DFT results

Task: estimate the PET-OMat-S+D3(BJ) (machine-learned potential) result for In₂Ga₂Se₃Te in P3m1.
Answer: bulk modulus 28 GPa

Task: estimate the GFN1-xTB (tight binding) result for Al₇P₄As₃ in R3m.
Answer: bulk modulus 69 GPa

In the lab, GaP (F-43m) shows a bulk modulus of 88.2 GPa (300 K, from measured elastic constants).
Q: What does GFN1-xTB (tight binding) give for zinc-blende gallium(III) phosphide in F-43m?
A: The bulk modulus is 69 GPa.

Task: estimate the PBE+D3(BJ) result for PbSnBr6 in R3.
Answer: bulk modulus 12 GPa

Task: estimate the SevenNet-0 (machine-learned potential) result for ordered Zr₀.₅Hf₀.₅Si₂ in P2/c.
Answer: bulk modulus 130 GPa

As measured, SnTe (Fm-3m) has a bulk modulus of 44.7 GPa (cubic, single crystal, 150 K, from single-crystal elastic constants).
Q: What does PET-OMAD-S (machine-learned potential) give for NaCl-type tin(II) telluride?
A: The bulk modulus is 44 GPa.

Q: What does PET-OMAD-S (machine-learned potential) give for Ge₃C in P3m1?
A: The bulk modulus is 96 GPa.

Q: What does r2SCAN meta-GGA give for MgTe in Fm-3m?
A: The bulk modulus is 51 GPa.

Task: estimate the MACE-MPA-0+D3(BJ) (machine-learned potential) result for La₂YCu₃O₆ in C2/m.
Answer: bulk modulus 110 GPa

Q: What does DFT (PBEsol) give for NaCl-type zirconium monoarsenide?
A: The bulk modulus is 133 GPa.

Q: What does PET-OMat-S (machine-learned potential) give for PdNi₃Ge₂Si₂ in Pm?
A: The bulk modulus is 142 GPa.

Measurements on CdS (wurtzite, P63mc) find a bulk modulus of 62.7 GPa.
Task: estimate the DFT-LDA result for hawleyite (cadmium sulphide).
Answer: bulk modulus 76 GPa